Simulation summary

With PBEsol, we obtain for rhombohedral calcium nitride bromide (Ca$_2$NBr) (R-3m) a calculated maximum gap around the Fermi energy of 2.314 eV and a calculated energy of the lowest unoccupied state relative to the highest occupied state of 2.314 eV.
Calculations on I substituting for S (site 1 of 3) in Mo4S3Te5 (P1) (1 in 6) with r2SCAN+rVV10 yield a calculated maximum gap around the Fermi energy of 0.371 eV and a calculated energy of the lowest unoccupied state relative to the highest occupied state of 0.000 eV.
Calculations on K substituting for Cs (8-fold site) in Cs3MnH5 (I4/mcm) (1 in 12) with HSE06 yield a calculated maximum gap around the Fermi energy of 3.316 eV, a calculated energy of the lowest unoccupied state relative to the highest occupied state of 3.316 eV, a total spin moment m$_s$ of the cell of 20 Bohr magnetons and a maximum atom-resolved spin moment of 3.848 Bohr magnetons.
Calculations on triclinic lithium tantalate (LiTaO$_3$) (P-1) with TASK yield a calculated maximum gap around the Fermi energy of 5.451 eV and a calculated energy of the lowest unoccupied state relative to the highest occupied state of 5.451 eV. Measurements on LiTaO3 (R3c) find a band gap of 4.5 eV (UV absorption edge).
Calculations on Sb replacing Te in rhombohedral Mg$_2$TeCl$_2$ (R-3m) (14.3% Sb) with B3LYP yield a calculated maximum gap around the Fermi energy of 1.442 eV and a calculated energy of the lowest unoccupied state relative to the highest occupied state of 0.000 eV.
With HSE06, we obtain for Hg replacing In (site 1 of 2) in monoclinic In$_2$Sc$_3$YN$_6$ (C2) (25% Hg) a calculated maximum gap around the Fermi energy of 1.845 eV, a calculated energy of the lowest unoccupied state relative to the highest occupied state of 0.590 eV, a total spin moment m$_s$ of the cell of 1 Bohr magnetons and a maximum atom-resolved spin moment of 0.157 Bohr magnetons.
With PBEsol+D3(BJ), we obtain for Au replacing Te in β-tellurium trioxide (12.5% Au) a calculated maximum gap around the Fermi energy of 1.017 eV and a calculated energy of the lowest unoccupied state relative to the highest occupied state of 0.000 eV. In experiments on undoped TeO3 (VF3-type rhombohedral (phase I, beta-TeO3), R-3c), the band gap is 3.25 eV (powder).
With HSE06, we obtain for a neutral K interstitial in orthorhombic PdNaKS$_2$ (Cmc2$_1$) (50-atom cell) a calculated maximum gap around the Fermi energy of 2.199 eV and a calculated energy of the lowest unoccupied state relative to the highest occupied state of 0.000 eV.
With PBEsol, we obtain for orthorhombic AlIn$_5$P$_6$ (Pmm2) a calculated maximum gap around the Fermi energy of 0.875 eV and a calculated energy of the lowest unoccupied state relative to the highest occupied state of 0.875 eV.
Calculations on triclinic Nb$_2$Cu$_3$O$_8$ (P-1) with HSE06 (remark: not the ground state; doubtful) yield a calculated maximum gap around the Fermi energy of 2.859 eV. In the lab, Nb2Cu3O8 (P-1) shows a band gap of 2.5 eV (film, 145 nm, 295 K, UV-vis absorption edge).
With HSEsol, we obtain for CrVO4-type thallium(III) phosphate a calculated maximum gap around the Fermi energy of 2.463 eV and a calculated energy of the lowest unoccupied state relative to the highest occupied state of 2.463 eV.
Calculations on triclinic PtCl₂Br₂ (P1̄, No. 2) with r2SCAN+D3(BJ) yield a calculated maximum gap around the Fermi energy of 0.591 eV and a calculated energy of the lowest unoccupied state relative to the highest occupied state of 0.591 eV.
Calculations on cubic antiperovskite Ca$_3$SiO with rMS-RPBEl yield a calculated maximum gap around the Fermi energy of 0.239 eV and a calculated energy of the lowest unoccupied state relative to the highest occupied state of 0.239 eV. When Ca3SiO (Pnma) is measured, the band gap is 0.87 eV (powder, diffuse reflectance).
With HSE06, we obtain for S substituting for As in Li4SrAs2 (R-3m) (1 in 14) a calculated maximum gap around the Fermi energy of 1.475 eV and a calculated energy of the lowest unoccupied state relative to the highest occupied state of 0.000 eV.
With PBEsol, we obtain for Sr substituting for Ba (10-fold site) in BaBS3 (P1) (1 in 6) a calculated maximum gap around the Fermi energy of 1.595 eV and a calculated energy of the lowest unoccupied state relative to the highest occupied state of 1.595 eV.
Calculations on Sb replacing Cd (site 3 of 3) in orthorhombic ordered CdS$_{0.25}$Te$_{0.75}$ (Pmn2$_1$) (1 in 16) with PBEsol (remark: doubtful: the moment doesn't fit the electron count, so bands are partly filled on this k-mesh) yield a calculated maximum gap around the Fermi energy of 0.821 eV and a calculated energy of the lowest unoccupied state relative to the highest occupied state of 0.000 eV.
With HSE06, we obtain for Bi replacing Te in orthorhombic GaAgSTe (I2$_1$2$_1$2$_1$) (1 in 8) a calculated maximum gap around the Fermi energy of 0.607 eV and a calculated energy of the lowest unoccupied state relative to the highest occupied state of 0.000 eV.
Calculations on a neutral vacancy on the In sublattice (site 1 of 2) in monoclinic Al$_4$GaIn$_2$P$_7$ (Cm) (28-atom cell) with HISS (remark: doubtful: the moment doesn't fit the electron count, so bands are partly filled on this k-mesh) yield a calculated maximum gap around the Fermi energy of 1.150 eV, a calculated energy of the lowest unoccupied state relative to the highest occupied state of 0.000 eV, a total spin moment m$_s$ of the cell of 2 Bohr magnetons and a maximum atom-resolved spin moment of 0.465 Bohr magnetons.
With PBEsol, we obtain for Sn replacing Y in beta-yttrium pyrosilicate (C2/m) (1 in 6) (remark: doubtful) a calculated maximum gap around the Fermi energy of 2.450 eV.
With GW (G0W0@r2SCAN), we obtain for a neutral S vacancy (site 2 of 6) in WMo3S6Te2 (Pm) (24-atom cell) a calculated maximum gap around the Fermi energy of 0.799 eV and a calculated energy of the lowest unoccupied state relative to the highest occupied state of 0.799 eV.
Calculations on Cd substituting for Zn in Na2ZnSnTe4 (I-4) (1 in 4) with HSE06 yield a calculated maximum gap around the Fermi energy of 2.009 eV and a calculated energy of the lowest unoccupied state relative to the highest occupied state of 2.009 eV.
With r2SCANh, we obtain for trigonal MnLiCs$_2$H$_6$ (P-3) (remark: doubtful) a calculated maximum gap around the Fermi energy of 2.054 eV.
Calculations on SrReO3 (C2/m) with GW (G0W0@r2SCAN) yield a calculated maximum gap around the Fermi energy of 2.207 eV and a calculated energy of the lowest unoccupied state relative to the highest occupied state of 2.207 eV.
Calculations on Pd replacing vanadium in orthorhombic indium vanadate (1 in 6) with GW (G0W0@r2SCAN) yield a calculated maximum gap around the Fermi energy of 2.193 eV and a calculated energy of the lowest unoccupied state relative to the highest occupied state of 2.193 eV.
With r²SCAN, we obtain for a neutral vacancy on the Fr sublattice in trigonal Cu$_3$FrS$_2$ (P-3m1) (36-atom cell) a calculated maximum gap around the Fermi energy of 1.975 eV and a calculated energy of the lowest unoccupied state relative to the highest occupied state of 0.000 eV.
With LDA, we obtain for wurtzstannite CZTS a calculated maximum gap around the Fermi energy of 0.624 eV and a calculated energy of the lowest unoccupied state relative to the highest occupied state of 0.177 eV.
Calculations on a neutral vacancy on the Se sublattice (site 1 of 3) in orthorhombic Zn$_6$SSe$_5$ (Pmm2) (24-atom cell) with r2SCAN+D3(BJ) yield a calculated maximum gap around the Fermi energy of 1.750 eV and a calculated energy of the lowest unoccupied state relative to the highest occupied state of 1.750 eV.
With HSE06, we obtain for monoclinic Zn$_2$CdO$_3$ (Pm) a calculated maximum gap around the Fermi energy of 1.719 eV and a calculated energy of the lowest unoccupied state relative to the highest occupied state of 1.719 eV.
Calculations on Ge replacing Ga in tetragonal Al$_5$GaAs$_6$ (P-4m2) (1 in 4) with LDA yield a calculated maximum gap around the Fermi energy of 0.831 eV and a calculated energy of the lowest unoccupied state relative to the highest occupied state of 0.000 eV.
With HSE06, we obtain for Zn4S3Te (Amm2) a calculated maximum gap around the Fermi energy of 1.644 eV and a calculated energy of the lowest unoccupied state relative to the highest occupied state of 1.644 eV.
With r2SCAN50, we obtain for a neutral Y-on-Sc antisite in YScAs2O8 (I-4m2) (48-atom cell) a calculated maximum gap around the Fermi energy of 9.858 eV and a calculated energy of the lowest unoccupied state relative to the highest occupied state of 9.858 eV.
Calculations on Ra replacing La in rhombohedral FeLa$_2$LiO$_6$ (R-3) (1 in 8) with HISS (remark: not the ground state) yield a calculated maximum gap around the Fermi energy of 2.432 eV, a calculated energy of the lowest unoccupied state relative to the highest occupied state of 0.154 eV, a total spin moment m$_s$ of the cell of 13 Bohr magnetons and a maximum atom-resolved spin moment of 2.816 Bohr magnetons.